{"formula": "alpha-quartz SiO2", "sg": "P3221", "xc": "DFT (r2SCAN)", "average volume per atom [Å³ per atom]": 12.6, "observed": "volume 12.56 Å³/atom (diffraction)"}
{"formula": "marcasite ruthenium diphosphide", "case": "4 GPa", "xc": "DFT (r2SCAN)", "average volume per atom [Å³ per atom]": 14.3, "observed": "RuP2 (Pnnm) at ambient pressure: volume 14.42 Å³/atom (diffraction)"}
{"formula": "ReSSe", "sg": "P63mc", "case": "1 GPa", "xc": "PBE+D3(BJ)", "average volume per atom [Å³ per atom]": 17.6}
{"formula": "Ga5Al3S8", "sg": "P3m1", "xc": "DFT (LDA)", "average volume per atom [Å³ per atom]": 20.8}